First-principles data

cubic PbZrBa2O6 (space group No. 225)
functional: MACE-MPA-0 (machine-learned potential)
remark: without LO-TO splitting
maximum zone-center phonon frequency (no LO-TO splitting): 712 cm⁻¹

trigonal Mg2Co (space group No. 164)
functional: EAM (force field)
remark: without LO-TO splitting
maximum zone-center phonon frequency (no LO-TO splitting): 265 cm⁻¹

Te-I
functional: PET-OMat-S+D3(BJ) (machine-learned potential)
remark: without LO-TO splitting
maximum zone-center phonon frequency (no LO-TO splitting): 134 cm⁻¹
experimental value: highest zone-centre phonon 141 cm⁻¹ (Raman at room temperature)

wurtzite MgS
functional: PET-MAD-S 1.6 (machine-learned potential)
remark: without LO-TO splitting
maximum zone-center phonon frequency (no LO-TO splitting): 339 cm⁻¹
experimental value: MgS (Fm-3m): highest zone-centre phonon 240 cm⁻¹ (infrared spectroscopy)

monoclinic InCu2ScO4 (space group No. 12)
functional: SevenNet-l3i5 (machine-learned potential)
remark: without LO-TO splitting
maximum zone-center phonon frequency (no LO-TO splitting): 652 cm⁻¹

CrTaC2 (space group P4/mmm)
functional: DFT-PBEsol
remark: without LO-TO splitting
maximum zone-center phonon frequency (no LO-TO splitting): 674 cm⁻¹

rock-salt YBi (space group Fm-3m)
functional: DFT-PBE
remark: without LO-TO splitting
maximum zone-center phonon frequency (no LO-TO splitting): 138 cm⁻¹

orthorhombic W2VTa (space group No. 47)
functional: PET-MAD-S 1.6 (machine-learned potential)
remark: without LO-TO splitting
maximum zone-center phonon frequency (no LO-TO splitting): 260 cm⁻¹

Os (space group P63/mmc), +2.25% biaxial strain in the (0001) plane, other dimensions held
functional: PET-OMat-S (machine-learned potential)
remark: without LO-TO splitting
maximum zone-center phonon frequency (no LO-TO splitting): 187 cm⁻¹

rhombohedral PbSi3 (space group No. 160), keeping the SnSi3 lattice
functional: SevenNet-0 (machine-learned potential)
remark: without LO-TO splitting
maximum zone-center phonon frequency (no LO-TO splitting): 479 cm⁻¹

trigonal ZnGeN2 (space group No. 156)
functional: PBE+D3
remark: without LO-TO splitting
maximum zone-center phonon frequency (no LO-TO splitting): 728 cm⁻¹
experimental value: ZnGeN2 (Pna21): highest zone-centre phonon 785.9 cm⁻¹ (single crystal, polarized micro-Raman)

ZrHf2S2Se4, freestanding sheet, uniaxial strain of +2.25% in the sheet plane, transverse to the shortest primitive vector
functional: CHGNet 0.3.0 (machine-learned potential)
remark: without LO-TO splitting
maximum zone-center phonon frequency (no LO-TO splitting): 256 cm⁻¹